Simulation summary

Task: estimate the PBE+D3(BJ) result for an ultrathin sheet of B$_{4}$N$_{3}$P (R$\bar{3}$m) (3L) (remark: doubtful).
Answer: E$_{vac}$ − E$_{CBM}$ 3.15 eV

Task: estimate the r²SCAN+D3(BJ) result for a sheet of Sb2S3 (Pnma) (2 layers).
Answer: E$_{vac}$ − E$_{CBM}$ 4.07 eV

Task: estimate the HSE06@PBE result for a sheet of 3R-MoTe2 (R3m) (2 layers) (remark: doubtful).
Answer: E$_{vac}$ − E$_{CBM}$ 3.50 eV
Experiment gives MoTe2 (P63/mmc) an electron affinity of 4.14 eV (film, 5.6 nm, UPS valence edge combined with the Tauc gap).

Q: What does RPBE give for the (110) surface plane of BaZnF$_{4}$ (barium zinc fluoride) (Cmc2$_{1}$) (film thickness 12.1 Å)?
A: The E$_{vac}$ − E$_{CBM}$ is 0.61 eV.

Q: What does PBE give for the (001) surface plane of ZnSnO$_{3}$ (zinc tin trioxide) (C2/m) (film thickness 11.8 Å)?
A: The E$_{vac}$ − E$_{CBM}$ is 6.38 eV.

Q: What does WC give for the (110) surface plane of rock-salt lead monoselenide (Fm$\bar{3}$m) (film thickness 13.2 Å)?
A: The E$_{vac}$ − E$_{CBM}$ is 3.68 eV.
When PbSe (Fm-3m) is measured, the electron affinity is 4.2 eV.

Task: estimate the PBE result for the (11$\bar{2}$0) surface plane of ZnGeN$_{2}$ (zinc germanium dinitride) (R3m) (film thickness 8.1 Å).
Answer: E$_{vac}$ − E$_{CBM}$ 5.12 eV

Q: What does revPBE+D3(BJ) give for an ultrathin sheet of Ge$_{4}$H (Cl substitution at the outermost H sites)?
A: The E$_{vac}$ − E$_{CBM}$ is 5.83 eV.

Q: What does PBE+D3(BJ) give for an ultrathin sheet of 3R-tungsten(IV) sulfide (R3m) (1-layer slab)?
A: The E$_{vac}$ − E$_{CBM}$ is 3.76 eV.

Task: estimate the WC result for a sheet of As2Sb2Br5ClI6 (remark: doubtful).
Answer: E$_{vac}$ − E$_{CBM}$ 4.26 eV

Q: What does HSE06@PBE give for a sheet of GaS?
A: The E$_{vac}$ − E$_{CBM}$ is 3.57 eV.

Task: estimate the PBEsol result for a (110)-oriented film of InAs (indium monoarsenide) (thickness: approx. 9 Å).
Answer: E$_{vac}$ − E$_{CBM}$ 4.08 eV

Task: estimate the PBEsol result for the (11$\bar{2}$0) surface plane of ordered Ga$_{0.5}$Al$_{0.5}$As (P3m1) (film thickness 10.0 Å).
Answer: E$_{vac}$ − E$_{CBM}$ 4.00 eV

Q: What does WC give for a sheet of MoSTe (remark: doubtful)?
A: The E$_{vac}$ − E$_{CBM}$ is 4.09 eV.

Task: estimate the PBEsol result for the (11$\bar{2}$0) surface plane of PbSbAsO$_{6}$ (P312) (film thickness 7.7 Å).
Answer: E$_{vac}$ − E$_{CBM}$ 4.73 eV

Task: estimate the PBEsol result for the (010) surface plane of PbSn$_{2}$O$_{3}$ (P2$_{1}$/m) (film thickness 5.9 Å).
Answer: E$_{vac}$ − E$_{CBM}$ 3.59 eV

Q: What does HSE06 give for the (11$\bar{2}$0) surface plane of In$_{3}$PAs$_{2}$ (P3m1) (film thickness 8.5 Å)?
A: The E$_{vac}$ − E$_{CBM}$ is 3.72 eV.

Task: estimate the PBE+D3 result for the (100) surface of Te2Se (C2) (10.8 Å film).
Answer: E$_{vac}$ − E$_{CBM}$ 4.07 eV

Task: estimate the PBE result for an ultrathin sheet of HfSSe (C2/m) (2L).
Answer: E$_{vac}$ − E$_{CBM}$ 5.24 eV

Q: What does LDA give for a sheet of Ge2SeS (Pmc21) (2 layers) (remark: doubtful)?
A: The E$_{vac}$ − E$_{CBM}$ is 3.69 eV.

Task: estimate the PBE+D3(BJ) result for an ultrathin sheet of BiSb$_{3}$Se$_{2}$Te$_{4}$ (Cm) (2L).
Answer: E$_{vac}$ − E$_{CBM}$ 4.44 eV

Q: What does PBEsol give for the (001) surface plane of B1 scandium(III) nitride (film thickness 6.7 Å)?
A: The E$_{vac}$ − E$_{CBM}$ is 3.47 eV.

Task: estimate the PBEsol result for the (100) surface of AlTaO4 (C2/m) (17.4 Å film).
Answer: E$_{vac}$ − E$_{CBM}$ 3.92 eV

Q: What does r²SCAN+D3(BJ) give for an ultrathin sheet of δ-gallium monoselenide (4L)?
A: The E$_{vac}$ − E$_{CBM}$ is 3.76 eV.
In the lab, GaSe (phase not stated) shows an electron affinity of 3.35 eV.